Simulation summary

formula & symmetry & case & theory & remark & result & experiment \\
\hline
triclinic MgAs$_{4}$S$_{8}$ & P$\bar{1}$, no. 2 & - & r2SCAN+D3(BJ) & - & density of states within about 0.4 eV of the Fermi level 0.265 states/eV per atom & - \\
monoclinic CuSnGeO$_{5}$ & C2/c, no. 15 & - & SevenNet-l3i5 (machine-learned potential) & without LO-TO splitting & highest zone-center phonon frequency 769 cm-1 & - \\
tetragonal Ag$_{8}$Tl & I4/mmm, no. 139 & - & PBEsol & without LO-TO splitting & highest zone-center phonon frequency 153 cm-1 & - \\
rhombohedral PtCo$_{3}$Ni & R3m, no. 160 & -0.75% uniaxial strain along [010] & EAM (force field) & - & volume 11.8 Å³/atom & - \\
monoclinic Be$_{2}$Ge$_{2}$P$_{3}$Bi & C2, no. 5 & - & LDA & - & volume 19.0 Å³/atom & - \\
cubic YGe & F$\bar{4}$3m, no. 216 & - & optB88-vdW & - & volume 34.4 Å³/atom & - \\
Au & Fm-3m & +2.4% uniaxial strain along [110] & MS1 & - & volume 16.9 Å³/atom & unstrained Au (Fm-3m): volume 16.88 Å³/atom (293 K, diffraction) \\
M'-type LuTaO$_{4}$ & - & -2% biaxial strain in the (100) plane & mBJ & - & mean electron effective mass 2.55 m_e & - \\
KBeP & P63/mmc & - & HSE06 & - & calculated smallest direct gap 2.017 eV & - \\
cubic InTe & Fm$\bar{3}$m, no. 225 & - & r2SCAN & - & volume 30.0 Å³/atom & volume 29.22 Å³/atom (diffraction) \\
PbHfS3 & R3m & - & HSE06 & - & calculated band gap 1.52 eV & - \\
tetragonal Ru$_{2}$CoNiAl$_{4}$ & P4mm, no. 99 & - & mBEEF & - & volume 12.3 Å³/atom & - \\
trigonal Mn$_{2}$Rh$_{3}$Sb & P$\bar{3}$m1, no. 164 & +3% biaxial strain in the (0001) plane & PET-OMat-S (machine-learned potential) & - & volume 15.8 Å³/atom & - \\
orthorhombic BaPdP$_{2}$ & Cmcm, no. 63 & - & r2SCAN & - & formation energy -0.88 eV/atom & - \\
trigonal GeSi$_{5}$ & P3m1, no. 156 & -2.4% uniaxial strain along [11-20] & PBEsol & - & calculated band gap 0.00 eV & - \\
orthorhombic TaPtSi & Pnma, no. 62 & -0.75% biaxial strain in the (001) plane & TASK & - & density of states within about 0.4 eV of the Fermi level 0.450 states/eV per atom & - \\
cubic TiNbCo$_{4}$ & F$\bar{4}$3m, no. 216 & - & PBEsol & - & density of states within about 0.4 eV of the Fermi level 1.447 states/eV per atom; spin polarisation near the Fermi level -6.01 %; largest spin moment on one atom 0.258 μB & - \\
Cu2Cr3VS8 & R-3m & - & SevenNet-0 (machine-learned potential) & - & shear modulus (Hill average) 33.13 GPa; Young's modulus (Hill average) 89.10 GPa; elastic constant C11 144.5 GPa; elastic constant C12 74.76 GPa; elastic constant C13 71.55 GPa; elastic constant C33 136.6 GPa & - \\
Hf2Pt6B & Fm-3m & - & LDA & - & density of states within about 0.2 eV of the Fermi level 1.016 states/eV per atom & - \\
tetragonal MoGaOF$_{2}$ & P4/mmm, no. 123 & - & MS0 & doubtful & net magnetic moment 0.22 μB/atom & - \\
tetragonal Ca$_{2}$Cu$_{2}$CoO$_{2}$S$_{2}$ & I4/mmm, no. 139 & - & PBEsol & - & net magnetic moment 0.16 μB/atom & - \\
MnFe3In4 & P4/mmm & - & PBEsol & - & transverse speed of sound in a polycrystal 2.053 km/s; elastic Debye temperature 272.8 K & - \\
tetragonal YBa$_{2}$Au$_{3}$O$_{6}$ & P4/mmm, no. 123 & on the lattice of YBa2Cu3O6 & HSE06 & - & calculated band gap 0.00 eV & - \\
tetragonal LaNiRuGe$_{2}$ & P4/nmm, no. 129 & on the lattice of LaNiRuSn2 & vdW-DF & - & density of states within about 0.2 eV of the Fermi level 0.595 states/eV per atom & - \\
tetragonal YNbO$_{4}$ & I4$_{1}$/amd, no. 141 & - & MACE-MPA-0 (machine-learned potential) & - & lowest optical phonon at the zone centre (negative if imaginary) 88.10 cm⁻¹ & - \\
monoclinic Mg$_{3}$Ga$_{2}$P$_{4}$ & C2/c, no. 15 & at 6 GPa & vdW-DF3-opt1 & - & hole mass (harmonic mean over directions) 0.564 m_e & - \\
AuSbO2 & R-3m & - & MACE-MPA-0 (machine-learned potential) & - & shear modulus (Hill average) 15.17 GPa; Young's modulus (Hill average) 42.58 GPa; elastic constant C11 80.33 GPa; elastic constant C12 54.00 GPa; elastic constant C13 65.86 GPa; elastic constant C33 180.9 GPa & - \\
orthorhombic Mo$_{3}$Au$_{5}$ & Cmmm, no. 65 & on the lattice of Cr3Au5 & r2SCAN & doubtful: a control may not isolate what it is meant to, or may not be quite as described & density of states within about 0.2 eV of the Fermi level 0.555 states/eV per atom & - \\
tetragonal Pb$_{2}$SnHg$_{2}$Se$_{5}$ & I4mm, no. 107 & - & PBEsol & - & density of states within about 0.2 eV of the Fermi level 0.226 states/eV per atom & - \\
cubic Na$_{3}$TeF & Pm$\bar{3}$m, no. 221 & +1.5% biaxial strain in the (001) plane & PBEsol+D3(BJ) & - & mean electron effective mass 0.23 m_e & - \\
CaCoGe & Pnma & at 6 GPa & HSE06 & - & calculated band gap 0.00 eV & - \\
rhombohedral CsBiS$_{2}$ & R3m, no. 160 & on the lattice of CsBiSe2 & PBEsol & - & mean distance to the nearest neighbour 3.069 Å; mean distance from the S site to its 3 nearest neighbours 2.908 Å & - \\